Calculated properties

rhombohedral Na$_{2}$NbO$_{6}$Ta in R$\bar{3}$ / DFT (PBE) / volume: 12 Å³/atom
tetragonal HfO$_{6}$Pb$_{2}$Ti in P4mm / DFT (PBEsol) / volume: 13 Å³/atom
Ga2HfZrP4F2 in Imm2 / DFT (PBEsol) / volume: 19 Å³/atom
Cd6S5Se in P3m1, +0.8% biaxial strain in the (10-10) plane / DFT (PBEsol) / volume: 25 Å³/atom
tetragonal ordered Hf$_{0.5}$Zr$_{0.5}$O$_{2}$ in P$\bar{4}$m2 / SCAN / volume: 11 Å³/atom
trigonal ordered Ga$_{0.75}$Al$_{0.25}$As in P3m1, P = 4 GPa / PET-MAD-S 1.6 (machine-learned potential) / volume: 22 Å³/atom
orthorhombic AuSbSn$_{8}$ in C222, P = 8 GPa / MACE-MPA-0 (machine-learned potential) / volume: 25 Å³/atom
cubic ReO3 in Pm-3m, +1.5% biaxial strain in the (110) plane / PET-OMat-S (machine-learned potential) / volume: 14 Å³/atom; vs observed: unstrained ReO3 (Pm-3m): volume = 13.02 Å³/atom (diffraction)
Mg2CdHg3O6 in P3m1 / DFT (PBE) / volume: 13 Å³/atom
tetragonal C$_{2}$Hf$_{5}$N$_{3}$ in I4/mmm, [001] axis strained uniaxially by -2.4% / DFT (PBEsol) / volume: 11 Å³/atom
monoclinic ClNaO$_{3}$ in P2$_{1}$/m / DFT (PBEsol) / volume: 14 Å³/atom; vs observed: ClNaO3 (P21/c): volume = 14.67 Å³/atom (diffraction)
MgCdHF3 in Cmcm, at 6 GPa / PET-OMat-S (machine-learned potential) / volume: 12 Å³/atom
monoclinic As$_{2}$HfP$_{2}$Zr in Pm, [100] axis strained uniaxially by -1.2% / PET-MAD-S 1.6 (machine-learned potential) / volume: 18 Å³/atom
tetragonal Cd$_{2}$Se$_{3}$Sn in I4/mmm, +2.4% (100) biaxial strain / PET-OMAD-S (machine-learned potential) / volume: 24 Å³/atom
trigonal Pb$_{3}$S$_{2}$Se in P$\bar{3}$m1 / DFT (PBE) / volume: 28 Å³/atom
orthorhombic ordered PtGe$_{0.5}$Si$_{0.5}$ in Pmc2$_{1}$, -3% (001) biaxial strain / MACE-MPA-0 (machine-learned potential) / volume: 16 Å³/atom
orthorhombic ordered Ta$_{0.5}$Nb$_{0.5}$N in Imm2, -1.5% (001) biaxial strain / DFT (LDA) / volume: 10 Å³/atom
tetragonal Ba$_{2}$Hf$_{2}$O$_{5}$S in I4/mmm, [110] axis strained uniaxially by -0.75% / SevenNet-0 (machine-learned potential) / volume: 16 Å³/atom
orthorhombic ordered Ta$_{0.25}$Nb$_{0.75}$O$_{2}$ in Cmmm, [001] axis strained uniaxially by -1% / SevenNet-0 (machine-learned potential) / volume: 12 Å³/atom
orthorhombic MoNb$_{3}$O$_{8}$ in C222, [001] axis strained uniaxially by -1.5% / DFT (PBEsol) / volume: 11 Å³/atom
orthorhombic AlCo$_{2}$Lu$_{2}$ in Fdd2 / DFT (PBE) / volume: 18 Å³/atom
trigonal CdMg$_{2}$O$_{4}$Zn in P3m1, ordered, space group P3m1, 30% unlike pairs / MACE-MPA-0+D3(BJ) (machine-learned potential) / volume: 13 Å³/atom
tetragonal N$_{3}$Nb$_{4}$ / DFT (PBEsol) / volume: 12 Å³/atom
rhombohedral N$_{5}$NbV$_{4}$ in R$\bar{3}$m / GFN1-xTB (tight binding) / volume: 8 Å³/atom
orthorhombic BiCdSbSn in Pmm2, -2% (100) biaxial strain / DFT (LDA) (remark: doubtful: it relaxed to a cell whose proportions differ from the given one's by over 8%) / volume: 27 Å³/atom
cubic AlFeLa$_{2}$O$_{6}$ in Fm$\bar{3}$m, P = 2.5 GPa / r²SCAN+rVV10 / volume: 11 Å³/atom
A7 Sb, +2.25% (11$\bar{2}$0) biaxial strain / PET-MAD-S 1.6 (machine-learned potential) / volume: 33 Å³/atom; vs observed: unstrained Sb (R-3m): volume = 30.20 Å³/atom (diffraction)
monoclinic Ga$_{2}$Ge$_{2}$O$_{7}$ in C2/c / PET-OMAD-S (machine-learned potential) / volume: 12 Å³/atom
BaSrZr2O6 in Cmcm, -1.6% biaxial strain in the (001) plane / MACE-MPA-0 (machine-learned potential) / volume: 15 Å³/atom
kyanite (Al$_{2}$O$_{5}$Si) in P$\bar{1}$, [001] axis strained uniaxially by +1.5% / rigid-ion Morse (force field) / volume: 9 Å³/atom; vs observed: unstrained Al2O5Si (P-1): volume = 9.13 Å³/atom (diffraction)
tetragonal Ag$_{6}$Mg in I4/mmm, [100] axis strained uniaxially by +1% / EAM (force field) / volume: 18 Å³/atom
karrooite (MgO$_{5}$Ti$_{2}$), P = 6 GPa / PET-OMat-S (machine-learned potential) / volume: 11 Å³/atom; vs observed: MgO5Ti2 (Cmcm) at ambient pressure: volume = 11.37 Å³/atom (diffraction)